First-principles data

compound; space group; system; functional; remark; result; measured
KZnCO3F; P-6m2; -; GW (G0W0@PBE); -; theoretical smallest direct gap 3.614 eV; -
ordered In0.2Ga0.8N; R3m, no. 160; -1.5% biaxial strain in the (0001) plane; PET-OMat-S (machine-learned potential); -; volume 12.3 Å³/atom; -
BeZnSTe; Cm, no. 8; -0.8% biaxial strain in the (001) plane; GGA-PBEsol; doubtful; hole mass (harmonic mean over directions) 0.308 m_e; -
CsLiH4SO5; Cm, no. 8; -; r²SCAN+rVV10; doubtful; hole mass (harmonic mean over directions) 3.173 m_e; -
ordered AuBr0.5Cl0.5; I4_1md, no. 109; -; SevenNet-0+D3(BJ) (machine-learned potential); -; formation energy -0.21 eV/atom; -
CuAlO2; P3m1; -; r2SCAN meta-GGA; -; mean Fermi velocity 1.150 10⁵ m/s; -
ScAlCO; R-3m, no. 166; -; HSE06 hybrid DFT; -; theoretical band gap 1.19 eV; -
ZrSiO4; Ima2, no. 46; at 3 GPa; r2SCAN meta-GGA; -; electron effective mass 0.73 m_e; -
barium strontium ruthenium oxide (BaSr2Ru3O9); Cmmm, no. 65; -; GGA-PBEsol; -; "density of states within about 0.4 eV of the Fermi level 0.624 states/eV per atom; spin polarisation near the Fermi level 0.46 %; largest spin moment on one atom 1.153 μB"; -
LaBi; Fm-3m; -; GGA-PBEsol; -; bulk modulus 53 GPa; bulk modulus 52 GPa (rock salt (B1), powder, high-pressure synchrotron XRD)
Pt-Cu-Al compound PtCu2Al; Cmmm, no. 65; -; EAM (force field); doubtful: it relaxed to a cell whose proportions differ from the given one's by over 8%; volume 13.2 Å³/atom; -
V-Pt compound V3Pt; Pm-3n, no. 223; on the lattice of Ti3Pt; GGA-PBE; -; magnetic moment 0.00 μB/atom; -
rubidium tantalum niobium oxide (Rb2TaNbO6); Fm-3m, no. 225; -; GGA-PBEsol; -; "shear modulus (Hill average) 126.7 GPa; Young's modulus (Hill average) 312.1 GPa; elastic constant C11 412.0 GPa; elastic constant C12 84.83 GPa; elastic constant C44 106.7 GPa"; -
barium lead ruthenium oxide (BaPbRu2O6); P4_2/mcm, no. 132; -; GGA-PBEsol; -; volume 12.4 Å³/atom; -
indium aluminum oxide (InAlO3); R3c, no. 161; -2% biaxial strain in the (0001) plane; GGA-PBEsol; -; "lattice constant a 5.047 Å; lattice constant c 13.54 Å; density 6.329 g/cm³; mean distance to the nearest neighbour 1.915 Å; shortest distance from In to its first shell of neighbours 2.083 Å; longest distance from In to its first shell of neighbours 2.267 Å"; -
Pb2Hg2S3Se; P3m1, no. 156; at 1.5 GPa; GGA-PBEsol; doubtful: the gap is so narrow that the bands may be inverted; hole mass (harmonic mean over directions) 0.205 m_e; -
ordered Mg0.5Cd0.5Te; P4/mmm, no. 123; -; DFT-LDA; -; volume 25.7 Å³/atom; -
VCl3; R-3; -; HSE06 hybrid DFT; not the ground state; magnetic moment 0.00 μB/atom; -
barium yttrium manganese oxide (Ba4Y2Mn7O15); Cmmm, no. 65; -; PBE+U; -; magnetic moment 1.15 μB/atom; -
Mo4SSe5Te2; P3m1; P3m1 order with 4% unlike pairs; SevenNet-0 (machine-learned potential); doubtful: it includes the strain energy of another functional's geometry; formation energy -0.60 eV/atom; -
Cu2SSe; P-6m2; -; GGA-PBE; without LO-TO splitting; highest zone-center phonon 208 cm-1; -
PtGe3Se3Te; P4/mmm, no. 123; +2% uniaxial strain along [110]; r2SCAN meta-GGA; -; "lattice constant a 5.616 Å; lattice constant c 5.496 Å; density 7.451 g/cm³; mean distance to the nearest neighbour 2.748 Å; shortest distance from Pt to its first shell of neighbours 2.748 Å; longest distance from Pt to its first shell of neighbours 2.808 Å"; -
tungsten rhenium oxide (WReO6); Pmma, no. 51; -; DFT-LDA; -; bulk modulus 103 GPa; -
BP; F-43m, no. 216; on the lattice of BAs; r²SCAN+rVV10; -; electron effective mass 0.31 m_e; unstrained BP (zincblende, F-43m): electron mass 0.67 m_e (300 K)
ordered PtGe0.5Si0.5; Pmma, no. 51; -; GGA-PBEsol; doubtful: it includes the strain energy of another functional's geometry; formation energy -0.52 eV/atom; -
zinc blende GaN; F-43m, no. 216; +3% biaxial strain in the (001) plane; GGA-PBE; doubtful; static dielectric constant 11.8; unstrained GaN (zincblende, F-43m): static permittivity 9.4 (300 K)
calcium tin oxide (Ca2SnO4); Pbam, no. 55; -1.5% uniaxial strain along [001]; rigid-ion Morse (force field); -; volume 13.1 Å³/atom; unstrained Ca2SnO4 (Pbam): volume 13.02 Å³/atom (diffraction)
zirconium niobium tungsten carbide (Zr2NbWC4); C2/m, no. 12; -2.4% uniaxial strain along [100]; GGA-PBEsol; -; volume 11.4 Å³/atom; -
scandium zinc thallium carbide (ScZnTlC2); P-4m2, no. 115; at 15 GPa; MACE-MPA-0 (machine-learned potential); -; volume 14.3 Å³/atom; -
tin oxide (SnO); Pmn2_1, no. 31; -; rVV10; -; electron effective mass 0.34 m_e; -
hafnium tin platinum sulfide (Hf2SnPtS8); P2/m, no. 10; -; GW (G0W0@PBE); -; theoretical smallest direct gap 1.480 eV; -
Zr2NTe; P4/mmm; -; SevenNet-0 (machine-learned potential); -; formation energy -0.33 eV/atom; -